Ga4 O7 Sr1 [C2/c, #15] by HSE06 with independent particles => HSE06 Abbe number 43.8, ion-clamped IPA dielectric constant computed on HSE06 bands 2.84, HSE06 absorption coefficient at 193 nm 15.59 per μm
O10 Sn3 Ti2 [Cmm2, #35] by HSE06 with independent particles => HSE06 Abbe number 25.9, ion-clamped IPA dielectric constant computed on HSE06 bands 4.28, HSE06 absorption coefficient at 193 nm 53.25 per μm
Li2CrO4 [Pmn21] by HSE06 with independent particles => HSE06 Abbe number 19.2, ion-clamped IPA dielectric constant computed on HSE06 bands 3.55, HSE06 absorption coefficient at 193 nm 56.75 per μm
spinel cadmium chromite [Fd-3m, #227] by HSE06 with independent particles => HSE06 Abbe number 27.5, ion-clamped IPA dielectric constant computed on HSE06 bands 4.16, HSE06 absorption coefficient at 193 nm 39.29 per μm [lab value: electronic permittivity = 4.6 (cubic spinel, single crystal, infrared reflectivity fit)]
double perovskite Ba2TmNbO6 by HSE06 with independent particles => HSE06 Abbe number 33.0, ion-clamped IPA dielectric constant computed on HSE06 bands 4.08, HSE06 absorption coefficient at 193 nm 70.27 per μm
CsCu3O2 [P-3m1] by HSE06 with independent particles => HSE06 Abbe number 9.6, ion-clamped IPA dielectric constant computed on HSE06 bands 3.82, HSE06 absorption coefficient at 193 nm 66.10 per μm